DFT (PBE) run on Sn2HfGeAs4 [Cm] finished: cell volume per atom = 30.0 A^3/atom
r2SCAN meta-GGA run on Nb2O5 [Cmmm] (remark: doubtful) finished: electron effective mass = 0.42 m_0; vs expt.: Nb2O5 (α): electron mass 4 m_e (oxygen-deficient, n-type, Seebeck effect)
DFT (PBE) run on Fe3Sb [Pm-3m] finished: cell volume per atom = 14.4 A^3/atom
DFT (PBE) run on PbZrO3 [P4mm] finished: cell volume per atom = 15.1 A^3/atom; vs expt.: PbZrO3 (Pbam): volume 14.27 Å³/atom (100 K, diffraction)
DFT (PBE) run on CdHgSTe [R3m], -3% (0001) biaxial strain finished: E(ε) − E(0) = 12.72 meV atom⁻¹, avg. in-plane stress (+ = tension) = -2.225 GPa
rSCAN run on A15 Nb3Sn [Pm-3n] finished: electronic density of states near the Fermi level (within about 0.2 eV) = 1.350 states/eV per atom
DFT-LDA run on AlB2N3 [Cm], -2.4% (001) biaxial strain finished: cell volume per atom = 8.6 A^3/atom
DFT (PBE) run on SrAl2ZrO6 [R32], at 4 GPa (remark: doubtful) finished: directionally averaged hole effective mass (harmonic mean) = 1.944 m_0